DFT results

r2SCAN+U run on CsNi2F6 in Imma finished: formation energy per atom = -2.33 eV/atom
vdW-DF-cx run on magnesium aluminium hydride in P2 finished: formation energy per atom = -0.07 eV/atom [observed: MgAl2H8 (P-3m1): formation enthalpy = -80.33 kJ/mol (powder, Calvet microcalorimetry)]
r2SCAN+U run on SrCo3O6 in C2 finished: formation energy per atom = -1.62 eV/atom
HSEsol run on LuScCl3 in C2/m finished: formation energy per atom = -1.95 eV/atom
r2SCAN meta-GGA run on GeAs in C2/m finished: formation energy per atom = -0.06 eV/atom
r2SCAN meta-GGA run on BaZn2(PO4)2 in C2, no spin finished: formation energy per atom = -2.49 eV/atom
r2SCAN+rVV10 run on SnBr2 in Pnma finished: formation energy per atom = -0.81 eV/atom [observed: formation enthalpy = -61.4 kcal/mol, or -0.888 eV/atom (298 K)]
r2SCAN+D3 run on Cd(OH)2·H2O in Pmn21 finished: formation energy per atom = -1.13 eV/atom
r2SCAN+rVV10 run on YBiSe3 in Pna21 finished: formation energy per atom = -1.27 eV/atom
r2SCAN+U run on RuVO5 in Cc finished: formation energy per atom = -1.69 eV/atom
r2SCAN meta-GGA run on FeB-type YNi finished: formation energy per atom = -0.37 eV/atom
HSE06 hybrid DFT run on Mg2TcO4 in Imma finished: formation energy per atom = -2.30 eV/atom
r2SCAN meta-GGA run on Hf3Cu2AuIn3 in I-4m2 finished: formation energy per atom = -0.31 eV/atom
r2SCAN meta-GGA run on Ti2FeCo3Si2 in Pn-3m finished: formation energy per atom = -0.62 eV/atom
HSEsol run on NaLi4GaS4 in I-4 finished: formation energy per atom = -1.18 eV/atom
r2SCAN meta-GGA run on Lu2NiPb2 in C2/m finished: formation energy per atom = -0.42 eV/atom
r2SCAN meta-GGA run on tungsten digermanide in I4/mmm finished: formation energy per atom = 0.13 eV/atom
r2SCAN+rVV10 run on CaY2ThTe6 in Fdd2 finished: formation energy per atom = -1.61 eV/atom
r2SCAN+U run on O3-NaTiO2 in R-3m finished: formation energy per atom = -2.73 eV/atom
HSE06 hybrid DFT run on Li2Pt in P6/mmm finished: formation energy per atom = -0.57 eV/atom
DFT (PBE) run on BaCl3 in R-3m finished: formation energy per atom = -1.70 eV/atom
r2SCANh run on LiZnAlAs2 in Fdd2 finished: formation energy per atom = -0.61 eV/atom
DFT (PBE) run on Ba2SeCl2 in P-3m1 finished: formation energy per atom = -2.39 eV/atom
DFT (PBE) run on Ti2CN in Fd-3m finished: formation energy per atom = -1.31 eV/atom